With r²SCAN, we obtain for LaYRu3Si3 [P4/nmm] a calculated Eg of 0.00 eV. With HSE, we obtain for TbNbO4 (terbium orthoniobate) [C2/m] (remark: 4f levels left out) a calculated direct band gap of 3.24 eV. Calculations on MnPdF6 [P312] with r2SCAN+U yield a net spin moment of 0.00 μB/atom. With r²SCAN, we obtain for SrIr2In3 [P6/mmm] a mass density of 10.02 g/cm3, a signed distance to the hull of all other phases (positive above) of 143 meV/atom, a cohesive energy of 4.15 eV atom⁻¹ and a Fermi-level density of states of 0.53 per eV per atom. Calculations on Ba2Bi2MnO6 [Imm2] with r²SCAN yield a maximum on-site magnetic moment of 3.42 Bohr magnetons, a saturation magnetisation μ_0M_s of 0.00 T, an absolute value of the spin polarization at EF of 0.0 % and a magnetic energy difference ΔE = E_other − EFM (lowest-energy other order) of -12 meV per magnetic atom. When Zr2N2S (P-3m1) is measured, the volume is 14.43 Å³/atom (diffraction). With DFT-LDA, we obtain for Zr2N2S [P-3m1] an average volume per atom of 14.0 Å^3/atom. With r2SCAN+rVV10, we obtain for KTl2PdCl5 [P4/mmm] a maximum on-site magnetic moment of 0.78 Bohr magnetons and a saturation magnetisation μ_0M_s of 0.00 T. With r2SCAN+rVV10, we obtain for PbAl2GeO6 [R-3] an average volume per atom of 11.8 Å^3/atom. With GGA-PBE, we obtain for CePt3 [Pm-3m] a net spin moment of 0.00 μB/atom. With r²SCAN, we obtain for RbIO3 (rubidium iodate) [R3m] a ΔEf of -1.01 eV atom⁻¹. Calculations on NaNiTiCl7 [P-1] with GGA-PBE yield a ΔEf of -1.32 eV atom⁻¹. Calculations on Mn2Sn [P63/mmc] with r²SCAN yield a ΔEf of -0.01 eV atom⁻¹. Calculations on KH4Cl5 [P4/nmm] with r2SCAN+rVV10 yield a net spin moment of 0.00 μB/atom. With r²SCAN, we obtain for NaLaSn [Pnma] a mass density of 4.98 g/cm3, a cohesive energy of 3.37 eV atom⁻¹ and a Fermi-level density of states of 0.038 per eV per atom. With r²SCAN, we obtain for NaReO3 [Fd-3m] (no spin) an average volume per atom of 13.3 Å^3/atom. Calculations on BaFe2Se4 [I4/m] with HSE yield a ΔEf of -1.04 eV atom⁻¹.